DFT results

HSE06 gives GaTaO4 (Pna21) a calculated energy gap of 4.90 eV. Experimentally, GaTaO4 (P2/c) has a band gap of 4.61 eV (powder, diffuse reflectance).
r2SCAN+rVV10 gives Br$_6$GaK$_3$Tl$_2$ (C2/m) an energy separation ΔE to the next valence band of 0.11 eV.
r2SCAN+rVV10 predicts that C9H14N3O10S3Tb (P-1) has an average Bader charge of N of -1.27 e, an average Bader charge of H of 0.41 e, an average Bader charge of Tb of 2.32 e, an average Bader charge of C of 0.87 e, an average Bader charge of O of -1.27 e and an average Bader charge of S of 0.21 e.
r2SCAN+rVV10 predicts that AlAs$_2$Ba (Immm) has an absorption cross section per particle volume (C$_{abs}$/V) for a small sphere immersed in water, 400 to 700 nm of 14 μm²/μm³ and an absorption cross section per particle volume (C$_{abs}$/V) for a small sphere immersed in water, 700 to 1350 nm of 7.1 μm²/μm³.